Computed values

lithium molybdenum sulfide (LiMoS₂) (P1̄) by r2SCAN => magnetic moment 0.0 μB per atom
cesium lead sulfide (Cs₂PbS₃) (Cmcm) by r2SCAN+rVV10 => formation energy -0.9 eV per atom
scheelite-type erbium vanadate by r2SCAN => formation energy -3.3 eV per atom
defect chalcopyrite CdGa2Te4 (I-4) by r2SCAN => density 5.51 g/cm³, energy above competing phases -17 meV/atom, cohesive energy 2.73 eV/atom; vs measured: density 5.77 g/cm³ (defect chalcopyrite)
cesium copper molybdenum sulfide (CsCuMoS₄) (I4̄) by DD-r2SCANH with spin-orbit coupling => excess of the least direct gap over the band gap by DD-r2SCANH 0.33 eV
BaSrNH (R3̄m) by DD-r2SCANH with spin-orbit coupling => excess of the least direct gap over the band gap by DD-r2SCANH 0.00 eV
vacancy-ordered double perovskite Rb2TeCl6 (Fm-3m) by r2SCAN+rVV10 => calculated band gap 2.6 eV; vs measured: optical gap 2.38 eV (300 K, diffuse reflectance)
GdMnNiB6 (Imm2) by r2SCAN => volume 9 Å³ per atom
intermetallic Ca₂Au₃ (I4/mmm) by r2SCAN => formation energy -0.8 eV per atom
strontium lanthanum telluride (SrLa₃Te₂) (I4mm) by PBE => formation energy -1.0 eV per atom
ThRu2Si2 (I4/mmm) by r2SCAN => formation energy -1.0 eV per atom
lithium platinum hydride (Li₂PtH) (R3̄m) by r2SCAN => resistivity at 300 K of a square wire 8 nm wide in r2SCAN 11.6 μΩ cm